DFT results

Crystal; Symmetry; System; Method; Remark; Result; expt.
Mg5Si2O8F2; P2_1/c; -; r²SCAN+rVV10; -; "ρ 3.24 g cm⁻³; ΔE vs. competing phases -3 meV per atom; cohesion energy 5.81 eV/atom"; density = 3.136 g/cm³ (chondrodite, 298 K, X-ray diffraction)
HgAl2Sb2O7; R32; -; HSE; -; calculated direct band gap 3.74 eV; -
orthorhombic MgSiN2; Pna21; -; a learned potential, quasi-harmonic to first order, on a structure that the potential relaxed and DFT didn't; -; linear thermal expansion coefficient α_c at 300 K calculated with a machine learning interatomic potential 3.0 ppm/K; linear thermal expansion coefficient = 4 10⁻⁶/K (along c, 300 K, neutron powder diffraction)
RaAlSi5O2N7; P1; (010) surface; r²SCAN; may be polar; surface formation energy 1.90 J/m2; -